Calculated properties

At the MACE-MPA-0 (machine-learned potential) level, the (100) facet of PtZn₃ [No. 139] (d_slab = 9.3 Å) shows a surface energy of 1.2 J/m2.

According to LDA, Be substituting for Mg in NiAs-type MgTe [P63/mmc] (25% Be) has a computed widest gap near the Fermi level of 1.024 eV and a computed gap between filled and empty levels of 1.024 eV. As measured, undoped MgTe (phase not stated) has a band gap of 3.6 eV.

According to r2SCAN+rVV10, a nanosheet of Ag₂CrBr₆ [No. 148] (2L) has a cleavage energy of 0.2 J/m2.

At the WC level, LiCu₂TaSe₂S₂ [No. 3] shows a computed band gap of 1.7 eV.

At the sX-LDA level, the (112̄0) facet of B₂PSb [No. 160] (d_slab = 8.6 Å) (remark: doubtful: it includes the strain energy of another functional's geometry) shows a surface energy of 1.3 J/m2.

At the SG4 level, the point defect Zn_Pt in PtPd₃P [No. 12] (1-in-6 replacement) (remark: doubtful: it includes the strain energy of another functional's geometry) shows a substitution energy of -0.2 eV.

According to HSE06, vanadium replacing Mg (6-fold site) in Mg₂TiO₄ [No. 91] (1-in-8 replacement) has a lattice constant a of 5.978 Å, a lattice constant c of 8.389 Å, a mean distance from the doped site to its 6 nearest neighbours of 2.105 Å and a change in volume per atom of 0.280 %.

At the r2SCAN+rVV10 level, the point defect Ag_Ni (next to 4 Co and 8 Ni) in CoNi₆Cu [No. 123] (1-in-24 replacement) shows a density of states within about 0.4 eV of the Fermi level of 1.004 states/eV per atom, a spin polarisation near the Fermi level of -70.62 %, a net spin moment of the cell of 22.9 μB and a largest spin moment on one atom of 2.098 μB.

At the r2SCAN+rVV10 level, MgTeMoO₆ [No. 18] shows a lattice constant a of 5.018 Å, a lattice constant b of 5.248 Å, a lattice constant c of 8.791 Å, a density of 4.933 g/cm³, a mean distance to the nearest neighbour of 1.844 Å and a mean distance from Mg to its 6 nearest neighbours of 2.116 Å. In the lab, it shows a = 5.038, b = 5.269, c = 8.899 Å (on the paper's own axes).

According to PBEsol, the point defect Zr_Hf in Hf₂TiNi [No. 123] (1-in-16 replacement) has a density of states within about 0.4 eV of the Fermi level of 1.051 states/eV per atom.

At the vdW-DF2 level, B₄P₂AsSb [No. 160] shows a computed band gap of 0.6 eV.

According to vdW-DF-C09, the (001) facet of Sr₅Sn₂ [No. 15] (d_slab = 4.2 Å) (remark: doubtful: it includes the strain energy of another functional's geometry) has a surface energy of 0.7 J/m2.